How well do first-principles methods describe layered perovskite Rb2MnF4?

Density: calculated: PBEsol 4.114 g/cm³; HSE06 3.964 g/cm³; r2SCAN+U 4.03 g/cm³; r2SCANh 4.08 g/cm³; r2SCAN 4.05 g/cm³; r2SCAN+U+rVV10 4.12 g/cm³; r2SCAN+rVV10 4.14 g/cm³ | lab: 3.95 g/cm³ (K2NiF4 type, 293 K, pycnometry); 3.987 g/cm³ (K2NiF4 type, X-ray density)
Lattice constant a: calculated: r2SCAN 4.228 Å; PBEsol 4.213 Å; HSE06 4.259 Å | lab: 4.25 Å (tetragonal, X-ray powder diffraction); 4.23 Å (K2NiF4 type, single crystal, 300 K, X-ray diffraction)
Néel temperature: calculated: r2SCAN+U 33 K; r2SCAN+U fit to orders, Monte Carlo 33 K | lab: 38.5 K; 38.4 K (neutron diffraction); 38 K
Lattice constant c: calculated: HSE06 13.94 Å; r2SCAN 13.84 Å; PBEsol 13.73 Å | lab: 13.77 Å (tetragonal K2NiF4 type)